First-principles data

[rev-vdW-DF2] NiGaO3 (P63/mmc), +1% biaxial strain in the (11-20) plane, other dimensions held: near-Fermi-level density of states (DOS, window half-width ≈ 0.2 eV) = 0.261 states/eV per atom, spin polarisation near the Fermi level = 98.45 %, highest spin moment of any atom = 0.754 μ_B
[r²SCAN] orthorhombic KSrPdAg (Amm2): near-Fermi-level density of states (DOS, window half-width ≈ 0.2 eV) = 0.286 states/eV per atom, Fermi velocity averaged over the Fermi surface = 3.773 10⁵ m/s, ħω_p (directional average) = 2.209 eV, bulk resistivity × MFP, directional mean = 56.08 10⁻¹⁶ Ω m²
[HSE06] rhombohedral AuSn2Sb (R3m): near-Fermi-level density of states (DOS, window half-width ≈ 0.2 eV) = 0.452 states/eV per atom, Fermi velocity averaged over the Fermi surface = 9.019 10⁵ m/s
[HSE06] cubic HfZrRe4 (F-43m): near-Fermi-level density of states (DOS, window half-width ≈ 0.2 eV) = 0.826 states/eV per atom
[r²SCAN] hexagonal BaAuSn (P63/mmc), +0.75% (11-20) biaxial strain: near-Fermi-level density of states (DOS, window half-width ≈ 0.2 eV) = 0.959 states/eV per atom, strain energy Es = 0.423 meV/atom, average in-plane stress (tensile positive) = 0.324 GPa
[LDA (VWN)] Nb2Pd2LiAg (Amm2): near-Fermi-level density of states (DOS, window half-width ≈ 0.2 eV) = 0.776 states/eV per atom
[WC] ZnAl (R-3m): near-Fermi-level density of states (DOS, window half-width ≈ 0.2 eV) = 0.331 states/eV per atom
[PBEsol] cubic Nb2VMn (Fm-3m): near-Fermi-level density of states (DOS, window half-width ≈ 0.2 eV) = 1.038 states/eV per atom, Fermi velocity averaged over the Fermi surface = 4.381 10⁵ m/s, Voigt–Reuss–Hill shear modulus = 53.98 GPa, Hill Young's modulus EH = 149.3 GPa, C11 = 348.7 GPa, C12 = 144.3 GPa
[vdW-DF2] monoclinic Ba3LaO4 (C2/m): near-Fermi-level density of states (DOS, window half-width ≈ 0.2 eV) = 0.262 states/eV per atom
[PBEsol] NbRu3 (P63/mmc): near-Fermi-level density of states (DOS, window half-width ≈ 0.2 eV) = 1.322 states/eV per atom
[optPBE-vdW] MgScRh (I4mm) (remark: doubtful): near-Fermi-level density of states (DOS, window half-width ≈ 0.2 eV) = 0.352 states/eV per atom, Fermi velocity averaged over the Fermi surface = 2.582 10⁵ m/s, ħω_p,c = 2.425 eV, product of resistivity and electron mean free path along the c direction = 32.24 10⁻¹⁶ Ω m²
[r2SCAN+rVV10] Si2Te (Cmcm), at 8 GPa: near-Fermi-level density of states (DOS, window half-width ≈ 0.2 eV) = 0.209 states/eV per atom
[optB88-vdW] tetragonal Ir2CuZn (P4mm), under uniaxial strain of +0.75% in the [100] direction: near-Fermi-level density of states (DOS, window half-width ≈ 0.2 eV) = 0.766 states/eV per atom, Fermi velocity averaged over the Fermi surface = 3.406 10⁵ m/s, strain energy Es = 0.706 meV/atom, uniaxial stress (tension positive) = 1.793 GPa
[PBEsol] Heusler Co2FeSi, under uniaxial strain of -1.2% in the [001] direction: near-Fermi-level density of states (DOS, window half-width ≈ 0.2 eV) = 1.177 states/eV per atom, Fermi velocity averaged over the Fermi surface = 2.149 10⁵ m/s, spin polarisation near the Fermi level = -68.54 %, highest spin moment of any atom = 2.714 μ_B, strain energy Es = 0.825 meV/atom, uniaxial stress (tension positive) = -1.530 GPa; vs measured: unstrained Co2FeSi (L2_1 full Heusler, Fm-3m): ordered moment = 2.6 μB (for Fe, 300 K, XMCD at L2)
[HISS] orthorhombic MoPt2Cu (Pmmm): near-Fermi-level density of states (DOS, window half-width ≈ 0.2 eV) = 0.484 states/eV per atom, Fermi velocity averaged over the Fermi surface = 6.603 10⁵ m/s
[HSE06] rhombohedral SrMgZn2 (R-3m), lattice parameters set to SrMgCu2 values: near-Fermi-level density of states (DOS, window half-width ≈ 0.2 eV) = 0.444 states/eV per atom, Fermi velocity averaged over the Fermi surface = 6.292 10⁵ m/s
[r²SCAN] monoclinic VP2 (vanadium diphosphide) (C2/m), under uniaxial strain of -0.8% in the [001] direction: near-Fermi-level density of states (DOS, window half-width ≈ 0.2 eV) = 0.125 states/eV per atom, strain energy Es = 0.888 meV/atom, uniaxial stress (tension positive) = -2.664 GPa
[r²SCAN] AlGa2Ge (P4/mmm): near-Fermi-level density of states (DOS, window half-width ≈ 0.2 eV) = 0.355 states/eV per atom, ħω_p (directional average) = 11.50 eV, basal-plane Drude plasma energy ħω_p = 11.14 eV, ħω_p,c = 12.19 eV, bulk resistivity × MFP, directional mean = 6.003 10⁻¹⁶ Ω m², ρλ perpendicular to the c-axis = 6.346 10⁻¹⁶ Ω m²
[r²SCAN] tetragonal Ir3In (I4/mmm): near-Fermi-level density of states (DOS, window half-width ≈ 0.2 eV) = 0.529 states/eV per atom, Fermi velocity averaged over the Fermi surface = 2.907 10⁵ m/s, ħω_p (directional average) = 2.857 eV, basal-plane Drude plasma energy ħω_p = 3.016 eV, ħω_p,c = 2.511 eV, bulk resistivity × MFP, directional mean = 21.44 10⁻¹⁶ Ω m²
[WC] cubic MnCo2Ge (Fm-3m), under uniaxial strain of +0.8% in the [111] direction: near-Fermi-level density of states (DOS, window half-width ≈ 0.2 eV) = 0.327 states/eV per atom, Fermi velocity averaged over the Fermi surface = 4.958 10⁵ m/s, spin polarisation near the Fermi level = 97.96 %, highest spin moment of any atom = 2.926 μ_B; vs measured: unstrained MnCo2Ge (Fm-3m): ordered moment = 3.25 μB (for Mn, XMCD)
[AM05] Ti2AlC (R-3m): near-Fermi-level density of states (DOS, window half-width ≈ 0.2 eV) = 0.373 states/eV per atom, Fermi velocity averaged over the Fermi surface = 3.927 10⁵ m/s
[r2SCAN+rVV10] rhombohedral Ir2NiAg2 (R-3m): near-Fermi-level density of states (DOS, window half-width ≈ 0.2 eV) = 0.864 states/eV per atom, spin polarisation near the Fermi level = -23.18 %, highest spin moment of any atom = 0.616 μ_B
[r²SCAN] famatinite (Cu3SbS4), under uniaxial strain of -2% in the [100] direction: near-Fermi-level density of states (DOS, window half-width ≈ 0.2 eV) = 0.142 states/eV per atom, strain energy Es = 1.222 meV/atom, uniaxial stress (tension positive) = -1.018 GPa
[AM05] A15 Mo3Ir, external pressure of 2.5 GPa: near-Fermi-level density of states (DOS, window half-width ≈ 0.2 eV) = 1.082 states/eV per atom